Simulation summary

TaSi in Cmcm by LDA (remark: without LO-TO splitting) → highest phonon wavenumber at q = 0 (without LO–TO splitting) 474 cm^-1
Cu2MoBr6 in R-3, +2.4% biaxial strain in the (0001) plane, other dimensions held by rVV10 → softest optical mode frequency at q = 0 (negative if unstable) 42.97 cm^-1
tetragonal IrV8 in I4/mmm, No. 139 by vdW-DF-C09 → density of states N(E) averaged over approximately EF ± 0.2 eV 1.103 states/eV per atom
orthorhombic SnSi5 in Imm2, No. 44 by HSE06 (remark: doubtful: it includes the strain energy of another functional's geometry) → enthalpy of formation 0.08 eV per atom
Mg2ZrO4 in Imma by rigid-ion Morse (force field) (remark: without LO-TO splitting) → highest phonon wavenumber at q = 0 (without LO–TO splitting) 808 cm^-1
orthorhombic AlHf2Si2 in Immm, No. 71, ε_biax = -0.8% in the (010) plane by r²SCAN → longest Hf–neighbour distance in the first coordination sphere 3.446 Å, strain perpendicular to the (010) plane 0.804 %
CdPd2Cu in Fm-3m, on the lattice of ZnPd2Cu by PBEsol → softest optical mode frequency at q = 0 (negative if unstable) 189.8 cm^-1
cubic IrNaCs2Cl6 in Fm-3m, No. 225 by r²SCAN → static dielectric constant κ 6.2
Co2C in Pnnm, -1.2% uniaxial strain along [100] by MACE-MPA-0 (machine-learned potential) → mean atomic volume 9.1 Å3/atom [expt.: unstrained Co2C (Pnnm): volume = 9.38 Å³/atom (diffraction)]
YTiGe in P4/nmm by optB88-vdW → mean atomic volume 21.1 Å3/atom [expt.: volume = 20.85 Å³/atom (diffraction)]
orthorhombic GaAl2LaN4 in Pmm2, No. 25 by PET-MAD-S 1.6 (machine-learned potential) → mean atomic volume 12.8 Å3/atom
rhombohedral Zn3Ca2S5 in R3m, No. 160 by PBEsol → enthalpy of formation -1.17 eV per atom
orthorhombic AlZn2BaGe in Fmm2, No. 42 by HISS → density of states N(E) averaged over approximately EF ± 0.4 eV 0.235 states/eV per atom
tetragonal LiY3Mg2 in P4/mmm, No. 123 by MACE-MPA-0 (machine-learned potential) → K0 37 GPa
γ′-trinickel aluminide in Pm-3m, No. 221 by EAM (force field) → softest optical mode frequency at q = 0 (negative if unstable) 215.7 cm^-1
rhombohedral B2NP in R3m, No. 160 by r²SCAN → mean atomic volume 8.8 Å3/atom
rock-salt rubidium hydride by r²SCAN → mean atomic volume 27.1 Å3/atom [expt.: volume = 27.50 Å³/atom (diffraction)]
trigonal Sn2Ir2Mg in P-3m1, No. 164, ε_biax = -1.5% in the (11-20) plane by r²SCAN → density of states N(E) averaged over approximately EF ± 0.2 eV 0.381 states/eV per atom, strain energy 6.815 meV atom⁻¹, mean in-plane stress σ∥ (positive = tensile) -3.982 GPa
monoclinic ordered In0.25Ga0.75As0.25Sb0.75 in Cm, No. 8 by OFR2 → mean atomic volume 22.7 Å3/atom
Ti5MoCo4 in P4/mmm, +1.5% biaxial strain in the (110) plane by HSE06 → mean atomic volume 13.6 Å3/atom
monoclinic BaSiP2O8 in C2/m, No. 12 by r²SCAN → min. Ba–1NN distance 2.765 Å, longest Ba–neighbour distance in the first coordination sphere 2.973 Å
BaZn3In in I4mm by PET-MAD-S 1.6 (machine-learned potential) → K0 42 GPa
cubic Ru3LuB in Pm-3m, No. 221 by SevenNet-l3i5 (machine-learned potential) → polycrystalline longitudinal sound velocity 4.748 km/s, transverse elastic wave velocity in the polycrystal 1.993 km/s, Debye temperature (elastic) 274.8 K
rhombohedral ordered In0.25Ga0.75As0.25P0.75 in R3m, No. 160 by PBEsol (remark: without LO-TO splitting) → highest phonon wavenumber at q = 0 (without LO–TO splitting) 367 cm^-1
rhombohedral ordered GaP0.6Sb0.4 in R3m, No. 160, ε_biax = +2% in the (11-20) plane by r²SCAN → strain perpendicular to the (11-20) plane -1.046 %
orthorhombic ordered Ba2In1.5Ga1.5Si in Imm2, No. 44 by PBEsol → mean atomic volume 29.5 Å3/atom
monoclinic scandium aluminate in P2_1/m, No. 11 by PBEsol → Debye temperature (elastic) 677.0 K
tetragonal Al4Mo in I4/m, No. 87 by HSE06 → mean atomic volume 15.1 Å3/atom
orthorhombic Nb2HfC2 in Immm, No. 71 by r²SCAN → density of states N(E) averaged over approximately EF ± 0.2 eV 0.286 states/eV per atom
B2 HfCo by HISS (remark: not the ground state) → calculated electronic band gap 0.00 eV
Sc2TiSiC in P4/mmm, on the lattice of Sc2TiGaC by LDA → density of states N(E) averaged over approximately EF ± 0.2 eV 0.696 states/eV per atom
Cd2Hg2ZnSe5 in Cm, +1.5% biaxial strain in the (001) plane, other dimensions held by r²SCAN → calculated lowest direct band-gap energy E_dir 0.323 eV